Computed values

* LaB6 (Pm-3m), (111) surface, 7.2 Å film: r2SCAN+rVV10 (remark: doubtful) average DOS within approximately ±0.2 eV of the Fermi level 0.087 states/eV per atom
* trirutile ZnSb2O6, neutral vacant oxygen site (Va_O) (site 2 of 2), 36 atoms per supercell: DFT (PBEsol) mean outward relaxation of the nearest neighbours around the defect -0.007 Å, greatest distance moved by any host atom 0.103 Å
* BaCr2As2 (I4/mmm): MACE-MPA-0 (machine-learned potential) (remark: not the ground state; doubtful: it relaxed to a cell whose proportions differ from the given one's by over 8%) formation energy -0.5 eV atom⁻¹
* Ni2Cu3 (I4/mmm), (110) surface, 5.3 Å film: DFT (PBEsol) average DOS within approximately ±0.2 eV of the Fermi level 1.117 states/eV per atom, spin polarisation in the vicinity of the Fermi level -57.57 %, highest spin moment of any atom 0.385 Bohr magnetons
* SbSBr (Pnma): PBE+D3(BJ) cell parameter a 8.178 Å, unit-cell edge length b 3.929 Å, lattice parameter c 9.709 Å, density ρ 4.976 g cm⁻³, average distance from each atom to its closest neighbor 2.654 Å, mean bond length at the Sb site for 5-fold coordination 2.743 Å; vs observed: a = 8.178, b = 3.934, c = 9.7 Å (diffraction, on the paper's own axes), density 4.94 g/cm³ (298 K, X-ray)
* M-YNbO4, zirconium substituting for niobium (Zr_Nb), on 1 of 4 sublattice sites: DFT (PBEsol) substitution energy E_sub 0.9 eV
* Cs, thin film exposing the (110) face, thickness ≈ 8 Å: WC average DOS within approximately ±0.2 eV of the Fermi level 1.183 states/eV per atom
* Sb2S3 (Pnma): PBE+D3(BJ) formation energy -0.4 eV atom⁻¹; vs observed: formation enthalpy -158 kJ/mol (orthorhombic)
* NaLiSe (110) (F-43m), 13.8 Å thick layer: HSE06@PBE (remark: doubtful: the cells may differ in a second way, such as a distortion that only some of them made, so their differences needn't come from the stated change) computed Eg (direct) 3.116 eV
* MnPdGe, thin film exposing the (10-10) face, ≈10 Å thick, Pd → Ni substitution at the outermost Pd sites: DFT (r2SCAN) magnetic moment per atom 1.3 μ_B/atom
* CdAs (001) (Pbca), 4.1 Å thick layer: DFT (r2SCAN) (remark: doubtful: it includes the strain energy of another functional's geometry) specific surface energy 0.5 J m⁻²
* Cs2SnI6 double perovskite (111), 20.0 Å thick layer: DFT (PBEsol) IP 5.6 eV; vs observed: Cs2SnI6 (Fm-3m): ionisation energy 5.92 eV (approximate value, X-ray photoelectron spectroscopy)